Crystal  Symmetry  System  Method  Remark  Result  experiment
chalcopyrite CdSnAs2  -  Au substituting for Sn, site fraction 1/8  optB88-vdW  -  calculated E_LUMO − E_HOMO 0.000 eV  -
CuInSn2  P4/mmm  Ga substituting for In, 12.5% Ga  DFT (PBEsol)  doubtful: the k-mesh, or the interpolation on it, may be too coarse  DOS near EF (about ±0.4 eV) 0.375 states/eV per atom  -
ZrV5Ir2  P-4m2, No. 115  -  PET-MAD-S 1.6 (machine-learned potential)  -  K0 189 GPa  -
CdSnO3  R3c  -  HSE06 hybrid DFT  -  E_f -1.43 eV atom⁻¹  -
Ca4ZnAl  P4/mmm, No. 123  -  DFT (PBEsol)  -  DOS near EF (about ±0.2 eV) 0.759 states/eV per atom; G_Hill 17.03 GPa; VRH Young's modulus 42.26 GPa; single-crystal elastic constant C11 49.97 GPa; single-crystal elastic constant C12 12.67 GPa; single-crystal elastic constant C13 21.75 GPa  -
PdCoGe  P-62m, No. 189  neutral vacancy on the Ge sublattice (next to 3 Co, 2 Ge and 6 Pd), 27-atom host supercell  r²SCAN+rVV10  not the ground state  DOS near EF (about ±0.4 eV) 0.444 states/eV per atom; spin polarization near the Fermi level -46.90 %; maximum site-projected spin moment 1.876 μB  -
InGaAl4As6  Cm, No. 8  -  GAM  -  mean atomic volume 25.2 Å^3/atom  -
ScSb3Se4Te2  Cm, No. 8  two-dimensional crystal, layer count 1  HSE06 hybrid DFT  -  calculated minimum direct band gap 1.593 eV  -
PdAu2Al6  Immm, No. 71  -  optB86b-vdW  -  calculated electronic band gap 0.00 eV  -
Co4Cu  I4/mmm, No. 139  neutral vacancy on the Co sublattice (next to 12 Co), 25-atom host supercell  HSE06 hybrid DFT  doubtful: the cells may be in different spin or electronic states, so their differences needn't come from the stated change  DOS near EF (about ±0.4 eV) 0.271 states/eV per atom; spin polarization near the Fermi level -25.78 %; net μ_spin per cell 36.69 μB; maximum site-projected spin moment 2.136 μB  -
MnCr2S4  P-1  -  DFT (PBEsol)  -  unit-cell edge length a 3.352 Å; b-axis length 5.871 Å; cell length c 6.458 Å  -
AsP  P3m1, No. 156  -  HSE06+D3(BJ)  -  DOS near EF (about ±0.2 eV) 0.064 states/eV per atom  -
YTaAl  P4/nmm  neutral Ta-on-Al antisite, 24-atom cell, from the pure elements  MACE-MPA-0 (machine-learned potential)  -  E_form 2.12 eV  -
KNa2VO4  I-42m  (100) surface, 8.6 Å film  HSE06 hybrid DFT  -  surface energy σ 0.53 J m⁻²  -
TiMoSe2Te2  C2/m, No. 12  -  r²SCAN+D3(BJ)  -  mean atomic volume 23.7 Å^3/atom  -
ScAg3AsPO8  Cm  -  rMS-RPBEl  -  calculated electronic band gap 1.46 eV  -
RbAg2Cl3  Immm, No. 71  (100) slab, 8.5-Å-thick slab  DFT-LDA  -  valence band maximum below the vacuum level 5.60 eV  -
PdSnS  P2_13, No. 198  (001) slab, 12.2-Å-thick slab  r2SCAN meta-GGA  -  mean distance to the closest neighbouring atom 2.437 Å; distance between the top and bottom atomic planes of the slab 10.50 Å; closest atom–atom distance 2.312 Å  -
Cu2ZnAlSe4  I-42m, No. 121  Sn substituting for Al, site fraction 1/4  SCAN+rVV10  doubtful: it includes the strain energy of another functional's geometry  energy of substitution 1.33 eV  -
NaLiBa2H6  P4/mmm, No. 123  neutral vacancy on the Na sublattice, 40-atom supercell, elemental reference states  DFT (PBEsol)  -  E_form 2.62 eV  -
V10Mn  C2/m, No. 12  (001) slab, 9.7-Å-thick slab  HISS  doubtful: it includes the strain energy of another functional's geometry  surface energy σ 2.86 J m⁻²  -
Pt4Cu3  R3, No. 146  neutral Pt-on-Cu antisite, Cu-rich limit, 28-atom supercell  PET-OMat-S (machine-learned potential)  -  E_form 0.33 eV  -
InAlPSb  P3m1, No. 156  Bi substituting for Sb (next to 1 Al and 3 In), site fraction 1/18  HSE06 hybrid DFT  -  calculated max. energy gap near EF 0.473 eV; calculated E_LUMO − E_HOMO 0.473 eV  -
Cd3ZnO4  Pmn21  Hg substituting for Zn, 1 in 4  B3LYP  -  calculated max. energy gap near EF 1.433 eV; calculated E_LUMO − E_HOMO 1.433 eV  undoped Cd3ZnO4 (alloy, Fm-3m): optical gap 2.8 eV
BaAu5  P6/mmm, No. 191  (10-10) slab, 16.0-Å-thick slab  optPBE-vdW  -  work function Φ 4.69 eV  -
Ti4Cu2O  Fd-3m, No. 227  -  r²SCAN+rVV10  -  DOS near EF (about ±0.4 eV) 0.627 states/eV per atom; spin polarization near the Fermi level -20.98 %; maximum site-projected spin moment 0.408 μB  -
Au2Sn3  P6_3/mmc, No. 194  (0001) slab, 13.1-Å-thick slab  HSE06 hybrid DFT  doubtful  DOS near EF (about ±0.2 eV) 0.474 states/eV per atom  -
PtPd4Se8  R-3m, No. 166  neutral vacancy on the Pt sublattice, 52-atom supercell, elemental reference states  DFT (PBEsol)  doubtful  E_form -0.02 eV  -
Y5PtAu4  P4/mmm, No. 123  -  MS-PBEl  -  DOS near EF (about ±0.2 eV) 0.556 states/eV per atom  -
Y5Ir2Ga  Fmmm, No. 69  Hf substituting for Y (3-fold site), site fraction 1/20  SOGGA  -  DOS near EF (about ±0.4 eV) 0.948 states/eV per atom  -
PrCoGe3  I4mm, No. 107  (100) slab, 4.2-Å-thick slab  SOGGA  doubtful  net magnetization 0.31 Bohr magnetons per atom  -
WMoGeSi3  P4/mmm, No. 123  neutral vacancy on the Si sublattice (next to 4 Ge, 1 Mo, 1 Si and 4 W), 48-atom host supercell  DFT-LDA  -  DOS near EF (about ±0.4 eV) 0.273 states/eV per atom  -